formula & space group & functional & remark & volume [Å³ per atom] & expt. \\
\hline
BaPdGa & P213 & r²SCAN & - & 27.3 & - \\
LiFePb2O6 & C2/c & r²SCAN & not the ground state & 13.2 & - \\
CuAgZnSiS4 & I-4 & r²SCAN & - & 19.3 & - \\
Ge4S2SeTe & R3m & PET-OMat-S (machine-learned potential) & - & 23.6 & - \\
Sn2PSe2 & C2/m & rev-vdW-DF2 & - & 24.5 & - \\
HoTl3 & Pm-3m & PBEsol & - & 25.9 & volume = 25.40 Å³/atom (diffraction) \\
TiIrGe & Pnma & PBEsol & - & 15.0 & - \\
Mg2Al2Se3Te2 & P-3m1 & HSE06+D3 & - & 25.9 & - \\
Pb3CdTe4 & Cmmm & PBEsol & - & 31.6 & - \\
Bi2SeTe2 & C2/m & rev-vdW-DF2 & - & 32.9 & - \\
Al3Sb2As & Cmcm & PBEsol & - & 21.4 & - \\
BaPdSn3 & I4mm & r²SCAN & - & 27.3 & - \\
BaSnBi2 & Cmcm & PBEsol & - & 33.6 & - \\
Sc4Ni2GaGe4 & C2/m & r²SCAN & - & 16.7 & - \\
Ta5WAs6 & Amm2 & PBEsol & - & 16.5 & - \\
Ba2SrZn3O6 & C2 & PBEsol & - & 15.9 & - \\